DFT results

Crystal	Symmetry	Case	Method	Mean atomic volume [A^3/atom]	experiment
Pd	Fm3̄m, No. 225	ε_[001] = -1.2%, uniaxial	r2SCAN	14.9	unstrained Pd (Fm-3m): volume = 14.71 Å³/atom (diffraction)
RuRh	P4/mmm	-	r2SCAN	13.7	-
SrMg2N2	P-3m1	-	r2SCAN	14.3	-
ZrPtGe	F-43m	-1% biaxial strain in the (111) plane	PBE	19.6	unstrained ZrPtGe (Pnma): volume = 16.91 Å³/atom (295 K, diffraction)
defect chalcopyrite CdGa₂S₄	I4̄, No. 82	-	LDA	21.3	volume = 22.37 Å³/atom (diffraction)
Hf₂ZrCN₂	P3m1, No. 156	-	PET-OMat-S (machine-learned potential)	12.2	-
fcc Al	-	-	RPBE	16.4	volume = 16.60 Å³/atom (diffraction)
double perovskite Ba₂MgWO₆	Fm3̄m, No. 225	-	r2SCAN	13.4	volume = 13.35 Å³/atom (diffraction)
CdPb₃F₈	Pm3̄m, No. 221	-	PBE	16.8	-
zinc-blende BP	F-43m	-1% uniaxial strain along [111]	PBE+D3(BJ)	11.3	unstrained BP (F-43m): volume = 11.77 Å³/atom (diffraction)
SrPb₃Se₄	Pm3̄m, No. 221	-	PBE	30.3	-
cubic BaF2	Fm-3m	-	PBEsol+D3(BJ)	18.8	volume = 19.86 Å³/atom (diffraction)
B1 TiC	-	-	r2SCAN	10.1	volume = 10.13 Å³/atom (diffraction)
rock salt ZnS	Fm3̄m, No. 225	-	MS2	16.1	ZnS (P63mc): volume = 19.81 Å³/atom (diffraction)
InGa₂N₃	P3m1, No. 156	-	LDA	12.3	-
rock-salt RbI	Fm-3m	at 4 GPa	PBE	41.8	RbI (Fm-3m) at ambient pressure: volume = 49.21 Å³/atom (diffraction)
Sc2Al	P63/mmc	-	vdW-DF-cx	20.9	-
breithauptite (NiSb)	P6₃/mmc, No. 194	-	PBE	17.6	volume = 17.22 Å³/atom (diffraction)
Li₂ClF	P4/mmm, No. 123	-	PET-OMAD-S (machine-learned potential)	12.7	-
B2NAs	P-4m2	-1.5% uniaxial strain along [110]	PBE	9.6	-
Ti₃Al	P6₃/mmc, No. 194	-	r2SCAN	16.6	volume = 16.72 Å³/atom (300 K, diffraction)
zinc blende CdS	-	-	r2SCAN	25.5	volume = 24.81 Å³/atom (diffraction)
bcc Mo	-	-	MEAM (force field)	15.6	volume = 15.57 Å³/atom (diffraction)
LiPb₂Sn	Fm3̄m, No. 225	-	r2SCAN	27.0	-
L12 PtAu₃	Pm3̄m, No. 221	-	PBE	17.3	-
rock-salt LiCl	Fm-3m	at 7.5 GPa	PET-OMAD-S (machine-learned potential)	14.0	LiCl (Fm-3m) at ambient pressure: volume = 17.00 Å³/atom (diffraction)
Ti₂CGa MAX phase	-	-	PBEsol	13.3	-
fluorite-type PtAl2	Fm-3m	at 4.5 GPa	EAM (force field)	16.3	PtAl2 (Fm-3m) at ambient pressure: volume = 17.20 Å³/atom (diffraction)
BeZnSeTe	P3m1, No. 156	-	PET-OMat-S+D3(BJ) (machine-learned potential)	22.2	-
ordered Ge₀.₂₅Si₀.₇₅	P4̄m2, No. 115	-	PET-MAD-S 1.6 (machine-learned potential)	20.8	-
B4 MgSe	-	-	r2SCAN	26.2	-
ZnO	F-43m	-	CHGNet 0.3.0 (machine-learned potential)	12.4	ZnO (P63mc): volume = 11.90 Å³/atom (293 K, diffraction)